Simulation summary

At the DFT (PBEsol) level, Pb2GeSe3 (P-3m1, #164) shows a calculated bandgap of 0.00 eV.
When SrRuO3 (Pnma) is measured, the volume is 12.08 Å³/atom (diffraction). According to DFT (PBE), SRO (C2/m, #12) has an atomic volume of 13.1 A^3/atom.
At the DFT-LDA level, CsBa2PBr2 (P-6m2) shows an effective mass of electrons of 0.34 m0.
According to DFT (r2SCAN), PbZnS2 (I4/mcm) has a calculated bandgap of 0.00 eV.
According to GFN1-xTB (tight binding), an atomically thin sheet of molybdenum diselenide (+0.5% in-plane uniaxial strain perpendicular to the shortest lattice vector) (remark: without LO-TO splitting) has a highest phonon wavenumber at q = 0 (without LO–TO splitting) of 302 cm⁻¹.
At the DFT (r2SCAN) level, ZrTi2N3 (I4/mmm, #139) shows a DOS within ~0.2 eV of E_F of 0.377 states/eV per atom.
At the PBE+U level, AuNiVF6 (P42nm, #102) shows a lattice parameter along the a axis of 5.034 Å and a c of 9.828 Å.
According to DFT (PBE), Be2Zn2S3Se (P3m1, #156) has a static k value of 8.9.